First-principles data

| crystal | symmetry | functional | V/N [A^3/atom] | experimental value |
|---|---|---|---|---|
| Li2Y4InGe4 | C2/m | r²SCAN | 21.4 | - |
| In2Sb4S9 | P-3c1 | HSE06+D3 | 23.5 | - |
| cubic SrSnO3 | Pm-3m | r²SCAN | 13.4 | SrSnO3 (Pnma): volume = 13.07 Å³/atom (diffraction) |
| Rh4GeSb3 | Pm | r²SCAN | 17.8 | - |
| ZnGeO3 ilmenite | - | r2SCAN+rVV10 | 9.8 | - |
| FeIr | Pm-3m | r²SCAN | 13.3 | - |
| Pd5InP | P4/mmm | r²SCAN | 15.5 | - |
| V8Rh | I4/mmm | r²SCAN | 13.2 | - |
| Mg3Rh4Sb | R-3m | r²SCAN | 15.1 | - |
| Sm2Al3Ge4 | Cmce | r²SCAN | 19.7 | - |
| SrCa3O4 | C2/m | r2SCAN+U | 14.6 | - |
| SrMg2Bi2 | P-3m1 | r2SCAN+rVV10 | 31.6 | - |
| BaIn4Te7 | Pc | r2SCAN+rVV10 | 37.6 | - |
| Mg4Mo2O9 | P-3c1 | HSE | 10.4 | - |
| chalcopyrite CuAlS2 | I-42d | r2SCANh | 18.4 | volume = 18.38 Å³/atom (diffraction) |
| SrIrP | P213 | r2SCAN+rVV10 | 21.0 | - |